Computed values

| crystal | symmetry | case | theory | atomic volume [Å3/atom] | experimental value |
|---|---|---|---|---|---|
| 4H-tin disulfide | P6₃mc, No. 186 | -1% uniaxial strain along [11-20] | HSE06+D3 | 23.3 | - |
| MgO₇Si₂Sn | C2, No. 5 | - | DFT (r2SCAN) | 11.3 | - |
| BaHg₂Sb₂Sr | P3̄m1, No. 164 | - | DFT (r2SCAN) | 32.2 | - |
| Al₂Ru₃Ti₂W | P4mm, No. 99 | - | hybrid DFT (HSE06) | 14.2 | - |
| Ba₆Mo₃O₁₄ | P3, No. 143 | - | DFT (PBEsol) | 17.5 | - |
| Hg3Zn4Te7 | R3m | R3m order with 43% unlike pairs | DFT (r2SCAN) | 31.5 | - |
| Hg₃S₂Se | P6₃mc, No. 186 | at 2 GPa | optB86b-vdW | 26.6 | - |
| BiFS | P3m1, No. 156 | - | MACE-MPA-0+D3(BJ) (machine-learned potential) | 21.1 | - |
| Co₄Ir₃ | R3m, No. 160 | +1% uniaxial strain along [1-100] | PET-OMat-S (machine-learned potential) | 12.8 | - |
| AsGaIn₃P₃ | P3m1, No. 156 | - | DFT (r2SCAN) | 25.0 | - |
| CSi4 | Imm2 | +4.5% biaxial strain in the (001) plane | PET-MAD-S 1.6 (machine-learned potential) | 16.3 | - |
| Ta5Mn4Ni | P4/mmm | at 4 GPa | PET-OMat-S (machine-learned potential) | 14.1 | - |
| Fe₄Ge₃Si₃ | C222, No. 21 | - | DFT (PBEsol) | 12.5 | - |
| Ge₈TaV₃ | Immm, No. 71 | - | DFT (r2SCAN) | 14.9 | - |
| Pt5S8Se2 | P-3m1 | at 2 GPa | rev-vdW-DF2 | 17.7 | - |
| orthorhombic iridium monosilicide | - | +1.5% uniaxial strain along [010] | PET-MAD-S 1.6 (machine-learned potential) | 14.5 | unstrained IrSi (Pnma): volume 13.99 Å³/atom (diffraction) |
| CaFeN₂Pb | C2/m, No. 12 | - | DFT (PBEsol) | 16.1 | - |
| C₃Hf₂OZr₂ | R3̄m, No. 166 | at 15 GPa | hybrid DFT (HSE06) | 11.8 | - |
| N₂TaW | P6̄m2, No. 187 | - | optB88-vdW | 10.7 | - |
| BaAu2As2 | P21/m | - | PET-OMat-S (machine-learned potential) | 23.8 | - |
| CrNb₅ | Cmmm, No. 65 | -2% biaxial strain in the (001) plane | SevenNet-l3i5 (machine-learned potential) | 17.2 | - |
| Ni2In-type strontium fluoride | - | - | DFT (PBEsol) | 13.9 | SrF2 (Fm-3m): volume 16.26 Å³/atom (diffraction) |
| Fe₃MnNiPd₃ | Pmm2, No. 25 | - | SevenNet-l3i5 (machine-learned potential) | 13.1 | - |
| Bi₃PdSn₃ | I4mm, No. 107 | - | DFT (PBEsol) | 25.8 | - |
| MoV₁₁ | Immm, No. 71 | - | SevenNet-l3i5 (machine-learned potential) | 13.6 | - |
| CuAgGa2Se4 | Aem2 | - | DFT (r2SCAN) | 23.5 | - |
| C₂HfV₂ | R3̄m, No. 166 | +3% uniaxial strain along [11-20] | PET-OMAD-S (machine-learned potential) | 11.5 | - |
| CrNb₆ | C2/m, No. 12 | +3% biaxial strain in the (010) plane | GFN1-xTB (tight binding) | 17.9 | - |
| Ba₃GeO₄ | P4/mmm, No. 123 | - | hybrid DFT (HSE06) | 19.5 | - |
| Cu₂SnTe₃ | Cmc2₁, No. 36 | +1% biaxial strain in the (001) plane | MACE-MPA-0 (machine-learned potential) | 29.9 | - |
| In₃S₆Sc | R3̄, No. 148 | - | PET-MAD-S 1.6 (machine-learned potential) | 22.0 | - |
| sodium pyrosilicate (Na₆Si₂O₇) | P2/c, No. 13 | +2% biaxial strain in the (001) plane | PET-MAD-S 1.6 (machine-learned potential) | 13.0 | - |